Simulation summary

PBEsol run on kesterite CZTSe [No. 82], (110) in-plane biaxial strain of +0.75% finished: energy difference ΔE with respect to the unstrained lattice = 0.824 meV per atom, mean in-plane stress σ_∥ (positive = tensile) = 0.831 GPa
LDA run on SnGeSSe3 [P21/m] (remark: doubtful: it includes the strain energy of another functional's geometry) finished: formation energy from the elements = -0.27 eV atom⁻¹
r²SCAN+rVV10 run on Cd3Mg2Se4Te [No. 160] finished: hole eff. mass (directional harmonic avg.) = 0.351 m_e
r2SCAN run on PbCdSTe [No. 160], (0001) in-plane biaxial strain of -3% finished: energy difference ΔE with respect to the unstrained lattice = 14.69 meV per atom, mean in-plane stress σ_∥ (positive = tensile) = -2.879 GPa
revPBE0 run on Hg3Zn5S6Te2 [No. 156] finished: theoretical band gap = 1.30 eV
PBEsol run on ZrNbSiGe [No. 47], (100) in-plane biaxial strain of -0.5% finished: N(E) within ~0.2 eV of E_F = 0.578 states/eV per atom, average electron speed at the Fermi level = 5.179 10⁵ m/s, energy difference ΔE with respect to the unstrained lattice = 0.497 meV per atom, mean in-plane stress σ_∥ (positive = tensile) = -0.900 GPa
PBEsol run on Ta2Co2Al [No. 127], (001) in-plane biaxial strain of +1.5% finished: average volume per atom = 14.2 Å3/atom
rev-vdW-DF2 run on PoBiBr [No. 156] finished: formation energy from the elements = -0.56 eV atom⁻¹
rigid-ion Morse (force field) run on Mg6TiO8 [Fm-3m], +1% uniaxial strain along [001] finished: lowest q = 0 optical phonon frequency ν_opt (minus sign if imaginary) = 153.5 cm-1
OFR2 run on Ta2Sn3S6Se4 [No. 156] finished: N(E) within ~0.4 eV of E_F = 0.280 states/eV per atom
PBEsol run on GdAgOSe [No. 129] finished: lattice constant a = 3.945 angstrom, lattice parameter c = 9.186 angstrom, mass density = 8.363 g/cm^3, ⟨d_NN⟩ = 2.506 angstrom
r2SCAN run on delta-WN [P-6m2] finished: average volume per atom = 10.2 Å3/atom; vs measured: volume = 10.23 Å³/atom (diffraction)
EV93 run on MgBe4SSe4 [No. 160], (10-10) in-plane biaxial strain of +3% finished: hole eff. mass (directional harmonic avg.) = 0.644 m_e
PET-OMat-S (machine-learned potential) run on Mg2Cd5O7 [No. 44] finished: average volume per atom = 15.5 Å3/atom
PBEsol run on anatase titania [No. 141], (001) in-plane biaxial strain of -3%, no out-of-plane cell relaxation finished: lowest q = 0 optical phonon frequency ν_opt (minus sign if imaginary) = 106.0 cm-1, mean electronic dielectric constant ε_∞ = 6.575, polarization-averaged long-wavelength refractive index = 2.564, refractive index difference n_e − n_o = -0.150; vs measured: unstrained TiO2 (anatase, I41/amd): electronic permittivity = 6.25 (single crystal, from square of refractive index), refractive index = 2.45, size of the birefringence = 0.073 (at 589 nm, uniaxial negative)
r2SCAN run on Mn3FePd4 [No. 10] finished: magnetic moment = 2.11 μB/atom